Calculated properties

Task: estimate the HSEsol result for In3PAs2 (P6_3mc, No. 186).
Answer: calculated lowest direct band-gap energy E_dir 0.581 eV
Experimentally, In3PAs2 (alloy, F-43m) has a band gap of 0.7 eV (0 K, transmission edge and photoluminescence).

Q: What does GFN1-xTB (tight binding) give for GeSi2 (Imma, No. 74)?
A: The calculated lowest direct band-gap energy E_dir is 0.660 eV.

Task: estimate the optB88-vdW result for Y2Ag2Se3S (Cm) (at 8 GPa).
Answer: calculated lowest direct band-gap energy E_dir 1.615 eV

Q: What does HSE06 give for Au2CaSiS4 (Pmn2_1, No. 31)?
A: The calculated lowest direct band-gap energy E_dir is 3.075 eV.

Q: What does PBEsol give for yttrium vanadate (P4/nbm, No. 125)?
A: The calculated lowest direct band-gap energy E_dir is 2.171 eV.
Experimentally, YVO4 (zircon, I41/amd) has a band gap of 3.8 eV (single crystal, optical absorption and reflectance).

Q: What does evGW0@PBEsol give for Cs5AuO2S (P4/mmm)?
A: The calculated lowest direct band-gap energy E_dir is 2.580 eV.

Q: What does HSE06 give for Y2ScGaN4 (R3m, No. 160)?
A: The calculated lowest direct band-gap energy E_dir is 2.440 eV.

Q: What does DD-r²SCANH+SOC give for PbV2O6 (C2/m)?
A: The calculated lowest direct band-gap energy E_dir is 3.639 eV.
In experiments on PbV2O6 (Pnma), the band gap is 2.6 eV.